Computed values

Within r2SCAN, Mg2Mn2Ta2O9 [P-3c1] is found to have an atomic volume of 11.2 Å3/atom. Within r2SCAN, famatinite-type Cu₃SbSe₄ is found to have an enthalpy of formation of -0.24 eV/atom. Experiment gives it a formation enthalpy of -178 kJ/mol (at 298 K, by electromotive force measurements). the MnPdTe₄(100) surface [C2/m] was studied in r2SCAN+rVV10, where its work function equals 4.91 eV. Li₅ScO₄ [Pbca] (ion: Cu, by: interstitial, directions: 1) was studied in a search for hops corrected in HSE06 (with a learned potential, which alone relaxed some or all structures), where its HSE06 migration barrier of interstitial Cu along the lowest-energy path equals 0.796 eV. Cs3Zn2F7 [I4/mmm] was studied in r2SCAN, where its bulk modulus B0 equals 46 GPa. Within r2SCAN+rVV10, lead bromide (PbBr₂) [P3̄m1] is found to have an enthalpy of formation of -1.02 eV/atom. Experiment gives PbBr2 (Pnma) a formation enthalpy of -0.9584 eV/atom (298 K). Within r2SCAN, Zr₂Ni₃ [Cmcm] is found to have an enthalpy of formation of -0.35 eV/atom. LaCu3Se3 [P-31m] was studied in HSE06, where its calculated minimum vertical gap between the valence and conduction bands equals 2.07 eV.